tetragonal Al2As3Ga [I-4m2]; PBE+D3(BJ); energy of formation: -0.4 eV/atom
VSiCSn [R3m]; rev-vdW-DF2; net moment: 0.4 μB/atom
LiC [Immm], -1.2% biaxial strain in the (001) plane; DFT (PBEsol); longest distance from C to its first shell of neighbours: 1.257 Å; strain normal to the (001) plane: 0.443 %
orthorhombic ordered Cd0.5Zn0.5S0.5Se0.5 [Pmm2]; DFT (PBE); lowest optical phonon at the zone centre (negative if imaginary): 60.24 cm⁻¹
IrWO5 [Amm2]; vdW-DF-cx; density of states within about 0.2 eV of the Fermi level: 0.262 states/eV per atom
rhombohedral ordered Hg0.4Mg0.6S0.4Se0.6 [R3m]; DFT (PBEsol); density: 4.981 g/cm³; mean distance to the nearest neighbour: 2.529 Å; lattice constant a: 4.186 Å; lattice constant c: 51.07 Å; mean distance from the Mg site to its 4 nearest neighbours: 2.542 Å
trigonal ordered GaTe0.5Se0.5 [P-3m1]; PBE+D3(BJ); energy relative to the P-6m2 order with 30% unlike pairs: -0.115 meV/atom
orthorhombic NbSe8W3 [Pmm2], (010) biaxial strain, ε = -3%; DFT-LDA; energy relative to the unstrained cell: 28.86 meV/atom; mean in-plane stress, positive in tension: -8.166 GPa
hexagonal C2CdSnTi4 [P-6m2], fixed Zr4CdSnC2 cell; WC; density of states within about 0.2 eV of the Fermi level: 0.626 states/eV per atom
Sb2STe2, sheet; PBE+D3 (remark: without LO-TO splitting); top optical phonon: 224 cm-1
tetragonal AlLiO6Zr2 [P4/mmm]; SevenNet-0 (machine-learned potential); lowest optical phonon at the zone centre (negative if imaginary): -336.5 cm⁻¹
ordered Hf0.75Ti0.25S0.25Se1.75, two-dimensional structure, biaxial strain ε∥ = +1%; DFT-LDA; ionization energy: 5.7 eV
trigonal S3SeTiW [P3m1]; SevenNet-0 (machine-learned potential) (remark: doubtful: it includes the strain energy of another functional's geometry); energy of formation: -1.0 eV/atom
Mg2Pb [Fm-3m]; vdW-DF2; mean Fermi velocity: 6.406 10⁵ m/s
trigonal Al6CoIr3 [P3m1]; DFT (PBEsol); density: 8.857 g/cm³; mean distance to the nearest neighbour: 2.478 Å; lattice constant a: 4.131 Å; lattice constant c: 10.12 Å; mean distance from the Ir site to its 11 nearest neighbours: 2.639 Å
TaSi2 [I4/mmm]; SevenNet-0 (machine-learned potential); volume: 15 Å³/atom; vs observed: TaSi2 (P6422): volume 14.47 Å³/atom (diffraction)
orthorhombic Ni2O3Pb [Cmmm], at 2 GPa; DFT (PBEsol); net moment: 0.1 μB/atom
B2 AgSc; DFT (PBEsol); density of states within about 0.2 eV of the Fermi level: 0.826 states/eV per atom; shear modulus (Hill average): 34.57 GPa; Young's modulus (Hill average): 92.16 GPa; elastic constant C11: 119.3 GPa; elastic constant C12: 78.33 GPa; elastic constant C44: 49.06 GPa
hexagonal AlBNP [P-6m2], (0001) biaxial strain, ε = +1.5%; PBE+D3; energy relative to the unstrained cell: 11.24 meV/atom; mean in-plane stress, positive in tension: 7.895 GPa
rhombohedral Cd2S6SeZn5 [R3m]; Stillinger-Weber (force field); bulk modulus: 82 GPa
trigonal ordered ZnS0.5Se0.5 [P3m1], 25% unlike-species pairs, P3m1 ordering; Stillinger-Weber (force field); volume: 21 Å³/atom
rhombohedral Mo2O11V2 [R-3m]; DFT-LDA (remark: doubtful: it includes the strain energy of another functional's geometry); energy of formation: -2.2 eV/atom
tetragonal zirconium oxide; DFT (PBE); density: 5.905 g/cm³; lattice constant a: 3.623 Å; lattice constant c: 5.280 Å; vs observed: density 6.05 g/cm³ (tetragonal, ceramic, Y2O3-stabilised (Y-TZP)), a = 5.11 Å (tetragonal, face-centred fluorite-type cell)
tetragonal ordered MgS0.8Se0.2 [I-4m2]; DFT-LDA; energy of formation: -1.5 eV/atom
rhombohedral N7Sc4Y3 [R-3m], 43% unlike-species pairs, R-3m ordering; DFT (PBEsol); computed band gap: 0.0 eV
WMo3S4Se4 [P3m1], +1% biaxial strain in the (0001) plane; GFN1-xTB (tight binding) (remark: doubtful: it relaxed to a cell whose proportions differ from the given one's by over 8%); mean electron mass: 0.84 m_e
orthorhombic Bi8Ca3Ni2Pd2 [Pbam]; DFT (PBE); largest spin moment on one atom: 0.000 μB
rhombohedral ordered Hf0.5Zr0.5O2 [R-3m], at 1.5 GPa; r2SCAN meta-GGA; mean electron mass: 0.95 m_e
Ge2Sn3SiN8 [Pm], +1.5% biaxial strain in the (100) plane; r2SCAN meta-GGA; longest distance from N to its first shell of neighbours: 2.086 Å; strain normal to the (100) plane: -1.415 %
rhombohedral ordered Cd0.5Hg0.5S [R3m]; HSE06@PBE; computed smallest direct gap: 0.968 eV
Hf3Ni2Si3 [Cmcm], +2% biaxial strain in the (001) plane; DFT (PBE); density of states within about 0.4 eV of the Fermi level: 0.480 states/eV per atom; energy relative to the unstrained cell: 11.71 meV/atom; mean in-plane stress, positive in tension: 6.114 GPa
rhombohedral Cs2HgO6S2 [R-3m]; MACE-MPA-0+D3(BJ) (machine-learned potential) (remark: without LO-TO splitting); top optical phonon: 825 cm-1